First-principles data

1. aluminum monoxycarbide (P-4m2, tetragonal): HSE06 volume 11 Å³ per atom
2. Rb2PdH6 (Fm-3m, cubic): r2SCAN (remark: doubtful) hole mass (harmonic mean over directions) 3.999 m_e
3. RhPt2Ga2 (P-3m1, trigonal): LDA elastic constant C33 284.9 GPa, elastic constant C44 59.36 GPa, Poisson's ratio (Hill average) 0.350, longitudinal speed of sound in a polycrystal 4.482 km/s, transverse speed of sound in a polycrystal 2.151 km/s, elastic Debye temperature 291.8 K
4. Ca2Rh3In (R-3m, rhombohedral): r2SCAN density 7.290 g/cm³, mean distance to the nearest neighbour 2.826 Å, lattice constant a 5.566 Å, lattice constant c 12.83 Å, mean distance from the In site to its 6 nearest neighbours 2.675 Å
5. tantalum carbide (Cmcm, orthorhombic): PBEsol volume 12 Å³ per atom; vs observed: TaC (Fm-3m): volume = 11.04 Å³/atom (diffraction)
6. InAlO3 (Cmc2_1, orthorhombic): HSE06+D3(BJ) calculated smallest direct gap 4.253 eV, shear modulus (Hill average) 48.28 GPa, Young's modulus (Hill average) 120.7 GPa, Poisson's ratio (Hill average) 0.249
7. NbBSe (R-3m, rhombohedral), under uniaxial strain of -0.75% in the [1-100] direction: rev-vdW-DF2 density of states within about 0.2 eV of the Fermi level 0.239 states/eV per atom
8. CsRbBr2 (P4/mmm, tetragonal), using the CsRbCl2 cell parameters: DD-r²SCANH calculated band gap 7.5 eV